## Li2CaC (lithium calcium carbide) in P6/mmm, #191
DFT (r2SCAN) results
mean atomic volume: 17.0 A^3/atom

## NaV2O4 (sodium vanadium oxide) in C2/m, #12
r2SCAN+U results
mean atomic volume: 11.9 A^3/atom
experiment: NaV2O4 (C2/c): volume 11.58 Å³/atom (293 K, diffraction)

## La2SbO2 in I4/mmm, #139
DFT (r2SCAN) results
mean atomic volume: 23.1 A^3/atom

## Na2VO3 (sodium vanadium oxide) in Fddd, #70
r2SCAN+U results
mean atomic volume: 10.6 A^3/atom